Simulation summary

PET-MAD-S 1.6 (machine-learned potential) run on W2MoGe3Si3 [I4mm, tetragonal] finished: average volume per atom = 14 Å³/atom
PET-OMAD-S (machine-learned potential) run on SbF3 [Pnma] finished: average volume per atom = 16 Å³/atom; vs lab value: SbF3 (Ama2): volume 16.76 Å³/atom (diffraction)
PBE+D3(BJ) run on MgSnO2 [P4mm, tetragonal] finished: average volume per atom = 17 Å³/atom
GFN1-xTB (tight binding) run on NaMo3Se3 [P63/m, hexagonal], -1% biaxial strain in the (11-20) plane finished: average volume per atom = 19 Å³/atom
DFT-PBE run on MgSnSTe [P4/mmm, tetragonal], at 0.5 GPa finished: average volume per atom = 26 Å³/atom
vdW-DF-C09 run on MgTiS3 [P4mm, tetragonal] finished: average volume per atom = 23 Å³/atom
PBE+U run on MgGd4Ga12 [Im-3m, cubic] finished: average volume per atom = 20 Å³/atom
SevenNet-l3i5 (machine-learned potential) run on PbTiO2Se [P4/mmm, tetragonal] finished: average volume per atom = 17 Å³/atom
MACE-MPA-0 (machine-learned potential) run on Ru4CSi3 [R3, rhombohedral] finished: average volume per atom = 13 Å³/atom
WC run on RbO [Fm-3m, cubic] finished: average volume per atom = 22 Å³/atom
DFT-r2SCAN run on HfTaSnO6 [Imm2] finished: average volume per atom = 11 Å³/atom
SevenNet-0 (machine-learned potential) run on LiCo2O4 [P2/m, monoclinic], +1.5% uniaxial strain along [010] finished: average volume per atom = 10 Å³/atom
PET-OMat-S (machine-learned potential) run on LiLaBi2 [P4/nmm] finished: average volume per atom = 29 Å³/atom
SevenNet-l3i5 (machine-learned potential) run on Hf2CN [R-3m, rhombohedral], +0.75% uniaxial strain along [0001] finished: average volume per atom = 12 Å³/atom
DFT-PBEsol run on Fe3CoMn3 [Cm, monoclinic] (remark: doubtful) finished: average volume per atom = 10 Å³/atom
DFT-r2SCAN run on TiRuIrAl [P4mm, tetragonal], -1% uniaxial strain along [110] finished: average volume per atom = 14 Å³/atom
PET-OMat-S+D3(BJ) (machine-learned potential) run on LiSbS2 [R-3m, rhombohedral], -1% uniaxial strain along [11-20] finished: average volume per atom = 19 Å³/atom
DFT-PBEsol run on RuNiAl2 [Cmmm, orthorhombic], P4/mmm order with 67% unlike pairs finished: average volume per atom = 13 Å³/atom
vdW-DF-cx run on RuCu2Al6 [I4/mmm] finished: average volume per atom = 17 Å³/atom
MACE-MPA-0 (machine-learned potential) run on Ti3VO8 [Cmmm], +2.4% biaxial strain in the (100) plane finished: average volume per atom = 11 Å³/atom
DFT-r2SCAN run on Cu [Im-3m] finished: average volume per atom = 11 Å³/atom; vs lab value: Cu (Fm-3m): volume 11.60 Å³/atom (diffraction)
GFN1-xTB (tight binding) run on SnSi4Ge5 [I-4, tetragonal], +0.5% uniaxial strain along [001] finished: average volume per atom = 24 Å³/atom
DFT (LDA) run on ZnBiAlS4 [I-4, tetragonal] finished: average volume per atom = 23 Å³/atom
SevenNet-0 (machine-learned potential) run on GaInO3 [R32, rhombohedral] finished: average volume per atom = 12 Å³/atom; vs lab value: GaInO3 (P63/mmc): volume 11.42 Å³/atom (diffraction)
PET-OMat-S (machine-learned potential) run on Mg3ZnO4 [Pm-3m, cubic], +1% uniaxial strain along [110] finished: average volume per atom = 10 Å³/atom
PET-OMat-S (machine-learned potential) run on Li2TaNbO6 [R3, rhombohedral], at 5 GPa finished: average volume per atom = 11 Å³/atom
PBE+D3 run on In4AlAs5 [I-4m2, tetragonal] finished: average volume per atom = 28 Å³/atom
DFT-r2SCAN run on V [Im-3m], +1.5% biaxial strain in the (110) plane finished: average volume per atom = 13 Å³/atom; vs lab value: unstrained V (Im-3m): volume 13.86 Å³/atom (diffraction)
DFT-PBEsol run on GeSiO4 [Cmmm, orthorhombic] finished: average volume per atom = 9 Å³/atom
DFT-PBEsol run on Sn3GeSi2 [P3m1, trigonal] finished: average volume per atom = 27 Å³/atom
MEAM (force field) run on PdNi [P-3m1, trigonal], -2% biaxial strain in the (0001) plane finished: average volume per atom = 13 Å³/atom
vdW-DF run on ScGe2SbTe5 [P3m1, trigonal] finished: average volume per atom = 33 Å³/atom